{"compound": "B2 ScPt", "observed": "formation enthalpy = -209.6 kJ/mol", "method": "rev-vdW-DF2", "E_f [eV/atom]": -1.26}
{"compound": "chalcopyrite zinc tin arsenide", "observed": "formation enthalpy = -58.6 kJ/mol", "method": "r2SCAN", "E_f [eV/atom]": -0.26}
{"compound": "spodumene (LiAlSi2O6)", "observed": "formation enthalpy = -3053.5 kJ/mol (spodumene, 298.15 K)", "method": "rVV10", "E_f [eV/atom]": -2.92}
{"compound": "Nd3Ni13B2", "space_group": "P6/mmm, no. 191", "method": "r2SCAN", "E_f [eV/atom]": -0.34}
{"compound": "NaCl-type ytterbium telluride", "method": "r²SCANh", "E_f [eV/atom]": -1.92}
{"compound": "barium manganese fluoride (BaMnF4)", "space_group": "Cmc2_1, no. 36", "method": "HSE06", "E_f [eV/atom]": -3.48}
{"compound": "YFe3", "space_group": "R-3m, no. 166", "method": "LAK", "E_f [eV/atom]": 0.06}
{"compound": "MnP-type nickel monosilicide", "observed": "formation enthalpy = -86.3 kJ/mol", "method": "LDA", "E_f [eV/atom]": -0.61}
{"compound": "gallium trichloride (GaCl3)", "space_group": "C2/m, no. 12", "observed": "formation enthalpy = -525 kJ/mol (298 K, thermochemical tables)", "method": "r2SCAN", "E_f [eV/atom]": -1.31}
{"compound": "monoclinic lithium metaborate", "observed": "formation enthalpy = -1019.2 kJ/mol (298.15 K)", "method": "MS2", "E_f [eV/atom]": -2.42}
{"compound": "Hf3Ge2", "space_group": "P4/mbm, no. 127", "method": "AM05", "E_f [eV/atom]": -0.78}
{"compound": "Pb3O4", "space_group": "P42/mbc", "observed": "formation enthalpy = -718.6 kJ/mol (298 K, Kubaschewski thermochemical tables)", "method": "r2SCAN", "E_f [eV/atom]": -1.14}
{"compound": "spinel manganese thiochromite", "space_group": "Fd-3m, no. 227", "method": "OFR2", "E_f [eV/atom]": -0.88}
{"compound": "γ-cesium lead iodide", "observed": "formation enthalpy = -538.9 kJ/mol (solution calorimetry in DMSO)", "method": "r²SCAN+D3", "E_f [eV/atom]": -1.18}
{"compound": "berthierite (FeSb2S4)", "observed": "formation enthalpy = -256.2 kJ/mol, or -0.3793 eV/atom (298.15 K, critical compilation of equilibrium and calorimetric data)", "method": "LDA", "E_f [eV/atom]": -0.34}
{"compound": "α-magnesium hydride", "space_group": "P4_2/mnm, no. 136", "system": "with r2SCAN cell and atomic positions", "observed": "formation enthalpy = -74.7 kJ/mol (from hydrogen absorption/desorption, DSC and Sieverts)", "method": "RPA", "E_f [eV/atom]": -0.29}
{"compound": "rock-salt SrS", "space_group": "Fm-3m", "observed": "formation enthalpy = -472.4 kJ/mol (298 K)", "method": "r2SCAN", "E_f [eV/atom]": -2.46}
{"compound": "hexavanadium tridecaoxide (V6O13)", "space_group": "C2/m, no. 12", "observed": "formation enthalpy = -4420 kJ/mol (298 K)", "method": "r2SCAN", "E_f [eV/atom]": -2.61}
{"compound": "rock-salt calcium selenide", "observed": "formation enthalpy = -368.2 kJ/mol, or -1.908 eV/atom (B1, 298.15 K)", "method": "MS2", "E_f [eV/atom]": -2.16}
{"compound": "Ba(N3)2", "space_group": "P21/m", "observed": "formation enthalpy = -22.2 kJ/mol, or -0.0329 eV/atom (298 K)", "method": "HSE06", "E_f [eV/atom]": -0.10}
{"compound": "Na2Be4(B2O5)(BO3)2", "space_group": "P1, no. 1", "method": "LAK", "E_f [eV/atom]": -2.68}
{"compound": "orthorhombic potassium thioantimonate", "method": "BEEF-vdW", "E_f [eV/atom]": -0.96}
{"compound": "L21 Co2TiAl", "observed": "formation enthalpy = -220 kJ/mol (powder, 298 K, high-temperature direct synthesis calorimetry)", "method": "PBE0", "E_f [eV/atom]": -0.65}
{"compound": "niobium pentaiodide (NbI5)", "space_group": "P-1, no. 2", "observed": "NbI5 (phase not stated): formation enthalpy = -268.6 kJ/mol (298 K)", "method": "r2SCAN", "E_f [eV/atom]": -0.55}
{"compound": "Cr5Si3", "space_group": "I4/mcm, no. 140", "observed": "formation enthalpy = -270 kJ/mol", "method": "rev-vdW-DF2", "E_f [eV/atom]": -0.28}
{"compound": "EuCd2P2", "space_group": "P-3m1", "method": "r²SCAN+rVV10", "E_f [eV/atom]": -0.76}
{"compound": "thulium nickel borocarbide (TmNi2B2C)", "space_group": "I4/mmm, no. 139", "method": "vdW-DF3-opt2", "E_f [eV/atom]": -0.56}
{"compound": "CsBi3Se5", "space_group": "Pnma, no. 62", "method": "r2SCAN", "E_f [eV/atom]": -0.67}
{"compound": "MoPt2-type VPt2", "observed": "formation enthalpy = -111.6 kJ/mol (direct synthesis calorimetry at 1473 K)", "method": "revPBE+D3", "E_f [eV/atom]": -0.56}
{"compound": "rhombohedral titanium trifluoride", "space_group": "R-3c, no. 167", "observed": "formation enthalpy = -1435.5 kJ/mol (298.15 K)", "method": "revPBE", "E_f [eV/atom]": -3.24}
{"compound": "Cs3Nb2AsSe11", "space_group": "Cc, no. 9", "method": "RPBE", "E_f [eV/atom]": -0.74}
{"compound": "rutile MgF2", "space_group": "P42/mnm", "observed": "formation enthalpy = -1124.2 kJ/mol, or -3.8839 eV/atom (sellaite, 298.15 K)", "method": "revTPSS", "E_f [eV/atom]": -3.51}